Ge3Sn (P-4m2) | GFN1-xTB (tight binding) | V/N 26.1 A^3/atom
monoclinic Cu<sub>2</sub>Al (C2/m), in the unit cell of Ag<sub>2</sub>Al | r2SCAN meta-GGA | DOS within ~0.2 eV of E<sub>F</sub> 0.329 states/eV per atom
InBNP (P3m1) | LAK | V/N 14.3 A^3/atom
anatase-type ZrO<sub>2</sub>, at p = 8 GPa | HSE06 hybrid DFT | a-axis lattice constant 3.963 Å | lattice parameter c 10.48 Å | density 4.975 g/cm^3 | average nearest-neighbor distance 2.043 Å | d<sub>min</sub>(O–first shell) 2.043 Å | d<sub>max</sub> from O to its first coordination shell 2.123 Å; vs experiment: ZrO2 (baddeleyite, P21/c) at ambient pressure: density = 5.69 g/cm³ (pigment, specific gravity)
trigonal CdHgSSe (P3m1) | PET-OMat-S (machine-learned potential) | bulk modulus 46 GPa
CaCdF4 (I41/amd) | PBEsol+D3(BJ) | V/N 13.0 A^3/atom
MoO3-II (P21/m), +4.5% biaxial strain in the (001) plane | HISS | computed electronic band gap 4.49 eV; vs experiment: unstrained MoO3 (Pnma): optical gap = 3.05 eV (approximate)
BaSrMg2SeS3 (Pmm2) | MS1 | directionally averaged hole effective mass (harmonic mean) 0.639 m_e | mixing enthalpy with respect to Pmm2 Ba<sub>2</sub>Mg<sub>2</sub>SeS<sub>3</sub> and Pmm2 Sr<sub>2</sub>Mg<sub>2</sub>SeS<sub>3</sub> 10.13 meV/atom
triclinic SnGe<sub>3</sub>S<sub>8</sub> (P1) | HSE06 hybrid DFT | density 3.069 g/cm^3 | average nearest-neighbor distance 2.235 Å | a-axis lattice constant 5.914 Å | b 6.086 Å | lattice parameter c 10.19 Å | average nearest-neighbor distance around Sn (CN = 4) 2.421 Å
tetragonal LaLuCu<sub>2</sub>O<sub>2</sub>Se<sub>2</sub> (P4mm), (100) biaxial strain, ε<sub>∥</sub> = +2%, ε<sub>⊥</sub> = 0 | r2SCAN meta-GGA (remark: without LO-TO splitting) | highest-frequency Γ mode without LO–TO splitting 480 cm^-1
tetragonal V<sub>2</sub>Mo (I4/mmm) | DFT (PBEsol) | DOS within ~0.2 eV of E<sub>F</sub> 1.149 states/eV per atom | average Fermi velocity 4.148 10⁵ m/s | direction-averaged Drude plasma frequency 7.243 eV | intraband plasma frequency ω<sub>p</sub> (E ∥ ab) 7.450 eV | c-axis Drude plasma frequency 6.809 eV | orientationally averaged ρλ figure of merit 4.987 10⁻¹⁶ Ω m²
tetragonal Pb<sub>3</sub>S<sub>2</sub>Se (P4/mmm) | r2SCAN meta-GGA | directionally averaged hole effective mass (harmonic mean) 0.137 m_e
hexagonal Rh<sub>2</sub>Cu<sub>3</sub>Al<sub>3</sub> (P-62m) | DFT-LDA (remark: doubtful: it includes the strain energy of another functional's geometry) | ΔH<sub>f</sub> -0.44 eV/atom
rhombohedral Si<sub>2</sub>S<sub>3</sub> (R-3m) | r²SCAN+rVV10 | density 2.904 g/cm^3 | average nearest-neighbor distance 2.354 Å | a-axis lattice constant 3.408 Å | lattice parameter c 25.98 Å | avg. NN distance at the Si site (6 neighbors) 2.402 Å
trigonal Pt<sub>2</sub>S<sub>3</sub>Te (P3m1), biaxially strained by +3% in the (0001) plane | r²SCAN+D3(BJ) | DOS within ~0.2 eV of E<sub>F</sub> 0.234 states/eV per atom | E<sub>strain</sub> 18.78 meV/atom | mean in-plane normal stress in the tension-positive convention 5.082 GPa
tetragonal BeZn<sub>2</sub>CdS<sub>4</sub> (P-42m) | r2SCAN meta-GGA | average high-frequency dielectric constant 5.361 | directionally averaged long-wavelength refractive index 2.315 | birefringence (n<sub>e</sub> − n<sub>o</sub>) -0.022
SrCu4In (F-43m), on the lattice of CaCu4In | r2SCAN meta-GGA | λ 0.292 | electron mean free path at 300 K 9.091 nm
tetragonal Ga<sub>2</sub>GeSe (I-42d), at p = 6 GPa | revM06 | computed E<sub>g</sub> (direct) 3.168 eV
tetragonal CdSnS<sub>2</sub> (P4/mmm), in the unit cell of CdPbS<sub>2</sub> | HSEsol | computed electronic band gap 0.00 eV
LaAl3 (Pm-3m) | HSE06 hybrid DFT (remark: doubtful: it includes the strain energy of another functional's geometry) | ΔH<sub>f</sub> -0.36 eV/atom; vs experiment: LaAl3 (P63/mmc): formation enthalpy = -176 kJ/mol, or -0.456 eV/atom (powder, direct calorimetry)
SrSiO3 (Pm-3m), -2.4% uniaxial strain along [110], other dimensions held | MGGAC | computed electronic band gap 4.61 eV
hexagonal La<sub>2</sub>GaAl<sub>2</sub>Ge (P-6m2) | HISS+SOC | V/N 23.9 A^3/atom
cubic Ca<sub>2</sub>AlTaO<sub>6</sub> (Fm-3m) | r²SCAN+rVV10 | ΔH<sub>f</sub> -3.37 eV/atom
rhombohedral GaAlPAs (R3m), -1% strain applied along the [0001] axis | SCAN0 | computed E<sub>g</sub> (direct) 3.030 eV | E<sub>strain</sub> 1.016 meV/atom | uniaxial stress (tension positive) -1.618 GPa